A neutral Si interstitial in YScSi2O7 [C2] (33-atom cell, from the pure elements) was studied in GGA-PBEsol, where its E_f equals 4.74 eV.
Ga1 O6 Y3 [R3] was studied in SevenNet-0 (machine-learned potential), where its modulus of rigidity (Hill average) equals 57.21 GPa, its polycrystalline Young's modulus (Hill) equals 151.2 GPa, its maximum zone-centre vibrational frequency of the computational cell equals 584.5 cm-1, its energy of mixing ΔE_mix (reference states: Y2O3 and Ga2O3, both in space group R-3c) equals 42.67 meV per atom, its VRH Poisson's ratio equals 0.321 and its longitudinal sound velocity v_l (polycrystalline) equals 6.403 km s⁻¹.
A two-dimensional (2D) nanosheet of Bi1 Sb1 Se1 Te2 [P2/m] (2 layers) was studied in PBE+D3(BJ), where its electron effective mass equals 0.09 m₀.
Within GGA-PBE, a neutral missing O atom (v(O)) (site 2 of 4) in Ba3 O9 Ta1 Ti2 [P4/mmm] (30-atom cell) is found to have a near-Fermi-level density of states (DOS, window half-width ≈ 0.4 eV) of 0.327 states/eV per atom.
Within GGA-PBE, Mg1 Pb1 S1 Se1 [R3m] is found to have a hole eff. mass (directional harmonic avg.) of 0.298 m₀, a modulus of rigidity (Hill average) of 29.81 GPa, a polycrystalline Young's modulus (Hill) of 76.08 GPa, a C11 of 90.78 GPa and a C12 of 37.13 GPa.
Within HSE06@PBE, neutral antisite Ga on the Al sublattice (Ga(Al)) in Al1 Ga3 O6 [Cm] (40-atom cell) is found to have a calculated widest gap in the density of states around E_F of 4.438 eV and a calculated energy gap between occupied and unoccupied states of 4.438 eV. As measured, Al0.5Ga1.5O3 (alloy, monoclinic beta, C2/m) has a band gap of 5.15 eV (film, XPS energy loss onset).
Co substituting for Cr (Co(Cr)) in Ag1 Cr1 Se4 Zr1 [P2/m] (1 in 4) was studied in GGA-PBE, where its calculated energy gap between occupied and unoccupied states equals 0.105 eV.
Within r2SCAN meta-GGA, Ag1 Li4 Na3 S4 [P-43m] is found to have a calculated band-gap energy of 2.74 eV.